C15 Zn2Hf by revPBE => longitudinal speed of sound 4.24 km/s, transverse speed of sound 2.41 km/s, Debye temperature 310 K [experimental value: Debye temperature = 289 K (calorimetric, low-temperature thermal measurement)]
rock salt rubidium chloride by vdW-DF-cx => longitudinal speed of sound 3.05 km/s, transverse speed of sound 1.69 km/s, Debye temperature 161 K [experimental value: longitudinal speed of sound = 3.074 km/s (rock salt, 298 K, Hill average of single-crystal elastic constants, ultrasonic pulse), transverse speed of sound = 1.66 km/s (at 298 K), Debye temperature = 168 K (298 K, from elastic constants, sound velocities)]